Computed values

According to PBEsol, SrRhCuGe₂ [I4̄m2] has a theoretical electronic band gap of 0.00 eV.
In experiments on Cu2HgI4 (I-42m), the band gap is 1.96 eV (film, optical measurement). At the HSE06 level, beta-Cu2HgI4 [I-42m] shows a theoretical electronic band gap of 1.95 eV.
At the G0W0 with spin-orbit coupling level, Sc2(SeO3)3·3H2O [R3c] shows a theoretical electronic band gap of 7.82 eV.
At the HSE06 level, Cd₂ScAsO₆ [R3̄] shows a theoretical electronic band gap of 3.82 eV.
According to HSE06, K₂LiTlF₆ [Fm3̄m] has a theoretical electronic band gap of 5.55 eV.
According to HSE06, LiBTe₂ [I4̄2d] has a theoretical electronic band gap of 1.85 eV.
At the r²SCAN+rVV10 level, PClF₂ [P2₁/m] shows a theoretical electronic band gap of 5.09 eV.
At the GW (G0W0 from r²SCAN) level, RhPS [Pca21] shows a theoretical electronic band gap of 2.10 eV.
Experimentally, TaO2F (perovskite-type with empty A site, Pm-3m) has a band gap of 4.1 eV (powder, diffuse reflectance). At the HSE06 level, TaO₂F [Pmma] shows a theoretical electronic band gap of 4.36 eV.
At the HSE06 level, Na3Cu3O2Te [R-3m] shows a theoretical electronic band gap of 0.93 eV.
At the rev-vdW-DF2 level, CICl₃ [R3m] shows a theoretical electronic band gap of 2.16 eV.
According to HSE06, LiAgTe [P6₃mc] has a theoretical electronic band gap of 1.17 eV.